DFT results

HfNbCN [R3m], neutral N vacancy, 28-atom cell; r2SCAN+SOC; density of states within about 0.4 eV of the Fermi level: 0.340 states/eV per atom
Li3PS2Se2 [P-421m], neutral S vacancy, 32-atom cell, from the pure elements; MACE-MPA-0 (machine-learned potential); formation energy: 1.1 eV
2H-WSSe, isolated sheet, number of layers: 2; LDA (VWN); hole mass (harmonic mean over directions): 1.055 m_e
hexagonal close-packed ruthenium, (0001) surface, 6.4 Å thin film; AM05; calculated band gap: 0.0 eV [experiment: bulk Ru (P63/mmc): band gap 0 eV (a metal, no gap)]
hexagonal Pt-Pb compound PtPb [P6$_3$/mmc], (11$\bar{2}$0) surface, 4.3 Å thin film; DFT (PBEsol); surface energy: 0.7 J/m²
chalcopyrite BeSiAs$_2$; HSE06@PBE; calculated band gap: 1.7 eV
half-Heusler TaRuSb, neutral Ta self-interstitial (Ta$_{\mathrm{i}}$), cell size N$_{atoms}$ = 24; DFT (r2SCAN) (remark: doubtful: the moment doesn't fit the electron count, so bands are partly filled on this k-mesh); net spin moment of the cell: 1.222 μB; largest spin moment on one atom: 0.396 μB
cubic Sn$_3$SiGe$_4$ [P$\bar{4}$3m]; DFT (r2SCAN) (remark: doubtful: the gap is so narrow that the bands may be crossed or inverted); calculated band gap: 0.1 eV
HfMoN2 [P-6m2], (11-20) surface, 7.2 Å film; DFT (PBEsol); density of states within about 0.2 eV of the Fermi level: 0.416 states/eV per atom
monoclinic cadmium zinc chloride (CdZnCl$_4$) [C2/m]; RPBE+D3 (remark: doubtful); hole mass (harmonic mean over directions): 1.408 m_e
monoclinic titanium tin selenide (TiSnSe$_4$) [C2/m], isolated sheet, number of layers: 3; PBE+D3(BJ); density of states within about 0.2 eV of the Fermi level: 0.261 states/eV per atom
tetragonal Rb$_2$ClBr [P4/mmm]; PW91; calculated smallest direct gap: 4.157 eV